Simulation summary

FeTi2Hf [P4/mmm] by LDA → lattice parameter a 2.956 angstrom, c lattice constant 6.865 angstrom, volumetric mass density 9.140 g/cc, ⟨dNN⟩ 2.618 angstrom, shortest interatomic distance d_min 2.522 angstrom
chalcopyrite magnesium silicon arsenide, (110) face, thickness t = 8.4 Å by PBEsol+D3(BJ) → electron affinity χ 4.31 eV
ZnCdCl4 [C2/m] by PET-OMAD-S+D3(BJ) (machine-learned potential) (remark: without LO-TO splitting) → highest Γ-point phonon frequency 250 cm-1
antimony tritelluride (Sb2Te3) [Immm], Va_Sb[0] defect (site 2 of 2), Te-rich limit, 30-atom supercell by MACE-MPA-0 (machine-learned potential) → energy of formation -0.45 eV
yttrium niobate (YNbO4) [P21] by GGA-PBEsol → atomic volume 11.8 Å³/atom [experiment: YNbO4 (C2/c): volume = 12.36 Å³/atom (diffraction)]
AuCa3 [Pnma], (010) face, thickness t = 9.7 Å by LDA (remark: doubtful) → electronic DOS in a window of about ±0.2 eV centered on the Fermi energy 0.897 states/eV per atom
2H-tantalum(IV) sulfide [P63/mmc], ultrathin sheet, layer count 5 by PBE+D3(BJ) → cleavage energy Ecl 0.59 J/m²
TaNbAsP [Imm2], (010) surface, 6.8 Å film by GGA-PBE → ⟨dNN⟩ 2.521 angstrom, film thickness (nucleus to nucleus) 5.645 angstrom, shortest interatomic distance d_min 2.472 angstrom
silicon dioxide (SiO2) [P1], Va_O[0] defect (site 7 of 8), Si-rich limit, 24-atom supercell by GGA-PBE → energy of formation 1.36 eV
Sn2GeSe6 [C2/m], Ge_Se[0] defect (next to 1 Ge and 2 Sn), 27-atom supercell, referenced to the pure elements by r²SCAN (remark: doubtful: it includes the strain energy of another functional's geometry) → energy of formation 1.02 eV
Hf5CN4 [Immm], Cl_N defect (site 2 of 2), 12.5% Cl doping by GGA-PBEsol → electronic DOS in a window of about ±0.4 eV centered on the Fermi energy 0.291 states/eV per atom
Al2InAs2Sb [Imm2], Va_As[0] defect (next to 2 Al and 2 In), cell size N_atoms = 30 by r²SCAN (remark: doubtful) → net spin magnetic moment per cell 0.247 Bohr magnetons, largest on-site spin moment 0.024 Bohr magnetons